Crystal & Space group & System & Method & Remark & V/N [Å³ per atom] & expt. \\
\hline
CrB-type YSi & Cmcm, no. 63 & - & r2SCAN+D3 & - & 21 & - \\
orthorhombic SiS$_2$ & Ibam, no. 72 & - & vdW-DF-cx & - & 24 & volume 24.65 Å³/atom (diffraction) \\
hexagonal close-packed Ru & - & - & revPBE & - & 14 & volume 13.55 Å³/atom (diffraction) \\
hercynite (FeAl$_2$O$_4$) & - & - & PBE+U & - & 10 & volume 9.69 Å³/atom (diffraction) \\
VAu2 & Cmcm & - & OFR2 & - & 16 & volume 15.93 Å³/atom (diffraction) \\
baryte (BaSO$_4$) & - & - & PBE0 & - & 15 & volume 14.45 Å³/atom (diffraction) \\
chalcopyrite CuGaSe$_2$ & I$\bar{4}$2d, no. 122 & - & AM05 & - & 22 & volume 21.76 Å³/atom (293 K, diffraction) \\
alpha-FeP4 & P21/c & - & revTPSS & - & 14 & FeP4 (C2221): volume 14.13 Å³/atom (diffraction) \\
LaNi & Cmcm, no. 63 & - & PET-OMATPES (a learned potential that was trained on r2SCAN), at its own relaxed structure and not DFT's & - & 23 & - \\
rhombohedral Sb2Te3 & R-3m & - & DFT (r2SCAN) & - & 35 & volume 31.97 Å³/atom (302 K, diffraction) \\
Heusler Ni$_2$HfGa & - & - & DFT-PBE & - & 14 & volume 13.81 Å³/atom (diffraction) \\
alunite (KAl$_3$(SO$_4$)$_2$(OH)$_6$) & - & - & r2SCAN0 & - & 9 & volume 9.32 Å³/atom (diffraction) \\
Ti$_2$GaN & P6$_3$/mmc, no. 194 & - & OFR2 & - & 13 & - \\
rutile SnO$_2$ & - & r²SCAN-relaxed geometry & AFQMC & in a supercell of 12 atoms, carried to the infinite crystal by the RPA & 12 & volume 11.97 Å³/atom (diffraction) \\
InTe & Fm-3m & - & PBE0 & - & 30 & volume 29.22 Å³/atom (diffraction) \\
RbCu$_2$VS$_4$ & Ama2, no. 40 & - & DFT (r2SCAN) & - & 23 & volume 22.71 Å³/atom (293 K, diffraction) \\
C15 SmRh$_2$ & - & - & optB86b-vdW & - & 18 & volume 17.61 Å³/atom (diffraction) \\
Cs2Hg3I8 & Cm & - & revTPSS & it relaxed far from the starting structure & 52 & volume 45.23 Å³/atom (294 K, diffraction) \\
PbHfO$_3$ & Pbam, no. 55 & - & DFT (LDA) & - & 14 & volume 14.12 Å³/atom (diffraction) \\
CdI2-type CoI$_2$ & - & - & B3LYP & it relaxed far from the starting structure & 50 & - \\
NaOsO$_3$ & Pnma, no. 62 & - & rev-vdW-DF2 & - & 11 & - \\
FeTe$_2$O$_5$Br & P2$_1$/c, no. 14 & - & revPBE+D3 & D3 may have made this false & 17 & volume 16.67 Å³/atom (291 K, diffraction) \\
B2 RuGa & Pm-3m & - & DFT (LDA) & - & 13 & volume 13.64 Å³/atom (diffraction) \\
orthorhombic Sb$_2$S$_3$ & - & - & HSE06+D3 & - & 23 & volume 24.30 Å³/atom (diffraction) \\